As measured, unstrained RuSrO3 (GdFeO3-type orthorhombic perovskite, Pnma) has a saturation moment per atom of 0.32 μB (approximate). According to PBEsol, tetragonal RuSrO3 [I4/mcm] (+1% uniaxial deformation along [001]) has a total magnetic moment per atom of 0.33 Bohr magnetons per atom. According to r2SCAN+D3(BJ), ordered Al0.25In0.75S2 [Cm] has a computed minimum direct energy gap of 1.409 eV. At the OFR2 level, SnAuSr [P63/mmc] shows a mean density of states in a window of roughly ±0.2 eV centred on EF of 0.810 states/eV per atom. At the HSE06 level, LiCuAl2Se4 [I-42m] (remark: without LO-TO splitting) shows a top zone-centre optical mode of 417 cm^-1. At the PBEsol level, Al2SbAs [P-4m2] (1 + 1 superlattice) shows a harmonic average of the effective mass of holes over crystal directions of 0.190 mₑ, a Voigt–Reuss–Hill shear modulus of 33.41 GPa, a Hill Young's modulus EH of 84.88 GPa, an isotropic Poisson ratio (VRH) of 0.270, a calculated Vickers hardness (empirical relation) of 5.045 GPa and a speed of sound (longitudinal, polycrystalline) of 5.139 km s⁻¹. At the LC-ωPBE level, SnSi2Ge3 [I-4m2] (-2% uniaxial deformation along [001]) shows a computed band gap of 4.87 eV. At the PBEsol level, Ga7P4N3 [R3m] (remark: without LO-TO splitting) shows a top zone-centre optical mode of 594 cm^-1. At the PBEsol level, HfBaAs2O8 [C2/m] (under 4 GPa) shows a lowest zone-center optical phonon frequency (negative if imaginary) of 10.34 cm^-1, a mean electronic dielectric constant ε∞ of 3.450 and a static refractive index n(0) averaged over directions of 1.857. At the r2SCAN level, In2LiNaTe4 [I-4] (applied [001]–[100] shear of +4.5%) shows a lowest zone-center optical phonon frequency (negative if imaginary) of 38.25 cm^-1, a mean electronic dielectric constant ε∞ of 5.995 and a static refractive index n(0) averaged over directions of 2.448. According to PBEsol, Bi2Sc6SbS3 [C2/m] (-0.8% uniaxial deformation along [010]) has a mean density of states in a window of roughly ±0.4 eV centred on EF of 0.543 states/eV per atom, a strain energy per atom of 0.431 meV per atom and an applied uniaxial stress (σ > 0 for tension) of -0.779 GPa. At the PBEsol level, SnInTlHgBr4 [Cm] (remark: without LO-TO splitting) shows a top zone-centre optical mode of 128 cm^-1. At the MS-PBEl level, Ga3AlSbP3 [Pm] shows a computed minimum direct energy gap of 0.561 eV. At the HSE06 level, InNa3I2Cl4 [P-1] (+3% (001) biaxial strain, out-of-plane dimension fixed) shows a mean nearest-neighbour distance of 2.732 angstrom, a shortest Cl–neighbor distance in the first coordination shell of 2.579 angstrom and a maximum first-shell Cl–neighbour separation r_max of 3.189 angstrom. According to PBEsol, ZnBeS2 [Pmc21] has an E_f of -0.93 eV per atom. According to PET-OMAD-S (machine-learned potential), InVTiC [P-3m1] (remark: without LO-TO splitting) has a top zone-centre optical mode of 687 cm^-1. When BaNiO3 (P63/mmc) is measured, the volume is 13.20 Å³/atom (diffraction). According to r2SCAN+rVV10, 2H-BaNiO3 [P63/mmc] has a volume of 13.0 Å^3/atom.